Calculated properties

crystal  space group  method  average volume per atom [Å³ per atom]  expt.
YScAlInN4  Pmm2, orthorhombic  PET-MAD-S 1.6 (machine-learned potential)  11.9  -
SnS2 (stannic sulfide)  Fd-3m, cubic  PET-OMat-S+D3(BJ) (machine-learned potential)  23.0  -
ordered In0.5Ga0.5Se0.5Te0.5  P3m1, trigonal  PBE+D3(BJ)  29.7  -
CuSn4  Ccce, orthorhombic  PBE  24.6  -
MgZnSe2  P3m1  PBEsol  24.2  -
WSnTe4  Imma, orthorhombic  PBEsol  31.0  -
Y2HfZrO7  Imma, orthorhombic  PBE  13.3  -
W2GeSi3  Amm2  PBE  14.1  -
CoCu  P-3m1  MACE-MPA-0 (machine-learned potential)  11.4  -
ordered PbSe0.5Te0.5  R-3m, rhombohedral  PBE  32.5  -
TiTaNbC3  I4mm, tetragonal  PBE  10.9  -
NbNi2In  P4/mmm  PBEsol  14.8  -
RbNa2BO3  Pmmn, orthorhombic  MACE-MPA-0 (machine-learned potential)  14.3  volume = 13.81 Å³/atom (diffraction)
3R-tantalum disulphide  -  PBE+D3(BJ)  18.7  TaS2 (Fmm2): volume = 35.06 Å³/atom (diffraction)
Ga2PAs  Pmn21  PBE  22.2  -
ordered Si0.25Ge0.75C  P-43m, cubic  GFN1-xTB (tight binding)  12.1  -